Computed values

h-TiAl2 | PBEsol | density of states within about 0.2 eV of the Fermi energy: 0.442 states/eV per atom
ordered Sn0.2Si0.8C (P3m1, #156), -0.75% isotropic strain within the (0001) plane | MACE-MPA-0 (machine-learned potential) | average volume per atom: 12 Å³ per atom
Zr3SiO8 (P2/m, #10) | rigid-ion Morse (force field) | average volume per atom: 12 Å³ per atom
ordered HfSn0.5Si0.5O4 (I-4m2, #119), +2% isotropic strain within the (001) plane | PBE0@PBE | calculated direct gap Eg,dir: 6.046 eV
CdMnSe2 (P-3m1, #164) | SevenNet-l3i5 (machine-learned potential) (remark: not the ground state) | formation energy: -0.4 eV atom⁻¹
ordered In0.5Ga0.5P0.5As0.5 (P3m1, #156), [0001] axis strained by +2.25%, remaining dimensions unchanged | HSE06@PBE | calculated band gap: 0.8 eV
GePbC2 (P3m1) | rev-vdW-DF2 | average volume per atom: 15 Å³ per atom
AuGaSe2 (P3m1, #156) | PBEsol | density of states within about 0.2 eV of the Fermi energy: 0.301 states/eV per atom
WS2 (tungsten disulfide), isolated sheet, under an in-plane biaxial strain of +0.5% | GFN1-xTB (tight binding) | strain-induced change in total energy: 0.639 meV per atom | mean in-plane stress (σxx + σyy)/2 (negative in compression): 0.682 N/m
ordered ZnS0.75Se0.25 (P3m1, #156), +1.5% isotropic strain within the (0001) plane | PBEsol | unit cell dimension a: 3.893 angstrom | c: 12.45 angstrom | ρ_calc: 4.438 g/cm^3 | ⟨dNN⟩: 2.342 angstrom | shortest center-to-vertex distance in the Zn coordination polyhedron: 2.323 angstrom | longest Zn–neighbour distance in the first coordination sphere: 2.443 angstrom
TiSSe, isolated sheet | GFN1-xTB (tight binding) | lowest Γ-point phonon frequency excluding acoustic modes (imaginary reported as negative): 159.6 cm^-1
PbSi4C7 (P-6, #174), under uniaxial strain of +1.5% in the [1-100] direction | HSE06@PBE | calculated direct gap Eg,dir: 0.679 eV
NbZr3O8 (Pmm2, #25) | WC (remark: doubtful: it includes the strain energy of another functional's geometry) | formation energy: -3.3 eV atom⁻¹
ZrVSiGe (Pmm2, #25), at p = 10 GPa | PBEsol | unit cell dimension a: 3.563 angstrom | b-axis length: 7.178 angstrom | c: 4.701 angstrom | ρ_calc: 6.710 g/cm^3 | ⟨dNN⟩: 2.518 angstrom | shortest center-to-vertex distance in the Ge coordination polyhedron: 2.471 angstrom
Ga2PBi (R3m, #160), under uniaxial strain of -3% in the [0001] direction | SevenNet-l3i5 (machine-learned potential) | strain-induced change in total energy: 4.794 meV per atom | stress along the uniaxial loading direction (positive for tension): -1.951 GPa
4H-silver | PBEsol | unit cell dimension a: 2.872 angstrom | c: 9.335 angstrom | ρ_calc: 10.75 g/cm^3 | ⟨dNN⟩: 2.863 angstrom | shortest center-to-vertex distance in the Ag coordination polyhedron: 2.863 angstrom | longest Ag–neighbour distance in the first coordination sphere: 2.872 angstrom [measured: a = 2.886, c = 10 Å (diffraction); Ag (cubic, Fm-3m): density = 10.49 g/cm³]